DFT results

KTlTeCl<sub>6</sub> in P4/nmm, No. 129 by DFT (LDA) -> atomic volume 25.9 Å³/atom
RhPb in P6<sub>3</sub>/mmc, No. 194 by PET-OMat-S (machine-learned potential) -> atomic volume 21.3 Å³/atom; vs lab value: RhPb (P6/mmm): volume = 20.61 Å³/atom (diffraction)
Pt2NiCuAl5 in P3m1, at 4.5 GPa by MS2 -> atomic volume 15.6 Å³/atom
ZnSe in P4/nmm by PET-OMat-S+D3(BJ) (machine-learned potential) -> atomic volume 21.4 Å³/atom; vs lab value: ZnSe (F-43m): volume = 22.55 Å³/atom (diffraction)
Mg<sub>2</sub>SnS<sub>3</sub> in Immm, No. 71 by DFT (r2SCAN) -> atomic volume 20.3 Å³/atom
InAl<sub>2</sub>P<sub>2</sub>As in I-4m2, No. 119 by DFT-PBEsol -> atomic volume 22.8 Å³/atom
W<sub>3</sub>Mo<sub>2</sub> in C2/m, No. 12, +1.6% biaxial strain in the (001) plane by PET-OMat-S (machine-learned potential) -> atomic volume 16.3 Å³/atom
monoclinic cobalt monogermanide in C2/m, No. 12, +0.8% biaxial strain in the (001) plane by PET-MAD-S 1.6 (machine-learned potential) -> atomic volume 13.1 Å³/atom
KNbSe<sub>3</sub> in R3m, No. 160 by DFT-PBE -> atomic volume 28.0 Å³/atom
WC-type NbN in P-6m2 by DFT-PBE -> atomic volume 10.9 Å³/atom; vs lab value: volume = 10.44 Å³/atom (diffraction)
SbB<sub>5</sub>N<sub>6</sub> in P3m1, No. 156 by SevenNet-l3i5 (machine-learned potential) -> atomic volume 7.4 Å³/atom
CuAlSiSe<sub>4</sub> in I-4, No. 82, +1.5% biaxial strain in the (001) plane by PET-OMat-S (machine-learned potential) -> atomic volume 23.6 Å³/atom
Hg<sub>2</sub>SSe in R-3m, No. 166 by DFT-PBEsol -> atomic volume 21.6 Å³/atom
fcc calcium by r2SCAN+rVV10 -> atomic volume 42.9 Å³/atom; vs lab value: volume = 43.93 Å³/atom (298 K, diffraction)
In<sub>2</sub>MnGeTe<sub>5</sub> in P3m1, No. 156 by rev-vdW-DF2 -> atomic volume 28.6 Å³/atom
Y2SnTiO6 in R32 by PW91 -> atomic volume 15.0 Å³/atom
ZnSiN2 in R3m by PET-OMat-S+D3(BJ) (machine-learned potential) -> atomic volume 10.5 Å³/atom
W<sub>3</sub>MoRu<sub>2</sub> in Amm2, No. 38 by DFT-PBEsol -> atomic volume 15.0 Å³/atom
Sn<sub>3</sub>Ge<sub>3</sub>Si<sub>4</sub> in Imm2, No. 44 by PBEsol+SOC -> atomic volume 25.0 Å³/atom
Cu<sub>6</sub>TeSe<sub>5</sub> in P3m1, No. 156, -1% biaxial strain in the (0001) plane by PET-MAD-S 1.6 (machine-learned potential) -> atomic volume 20.2 Å³/atom
Y<sub>2</sub>ScAlO<sub>6</sub> in P4/mmm, No. 123 by PET-OMAD-S (machine-learned potential) -> atomic volume 11.2 Å³/atom
ScInAl2O6 in R3, +2% biaxial strain in the (11-20) plane by DFT-PBEsol -> atomic volume 10.2 Å³/atom
Ta<sub>3</sub>Nb<sub>2</sub>C<sub>5</sub> in Cm, No. 8, +0.5% uniaxial strain along [001] by DFT-PBEsol -> atomic volume 11.4 Å³/atom
ZrVSi<sub>4</sub> in P2/c, No. 13 by DFT-PBEsol -> atomic volume 14.4 Å³/atom
GeSi<sub>9</sub> in Cm, No. 8, -2% uniaxial strain along [010] by GFN1-xTB (tight binding) -> atomic volume 22.0 Å³/atom
tungsten ditelluride in R3m, No. 160 by rVV10 -> atomic volume 26.8 Å³/atom
TiS2 in P-3m1 by optB88-vdW -> atomic volume 19.2 Å³/atom; vs lab value: volume = 18.96 Å³/atom (diffraction)
HfCo<sub>2</sub> in Fd-3m, No. 227 by DFT-PBEsol -> atomic volume 12.9 Å³/atom; vs lab value: volume = 13.68 Å³/atom (diffraction)
YInN2 in P4/mmm by DFT (r2SCAN) -> atomic volume 13.8 Å³/atom
LiTiTe<sub>2</sub> in P-3m1, No. 164 by DFT (LDA) -> atomic volume 21.6 Å³/atom
KLiTaNbO<sub>6</sub> in R3, No. 146 by MACE-MPA-0 (machine-learned potential) -> atomic volume 13.2 Å³/atom
In<sub>2</sub>GaAl<sub>4</sub>Sb<sub>7</sub> in Imm2, No. 44 by DFT-PBE -> atomic volume 31.9 Å³/atom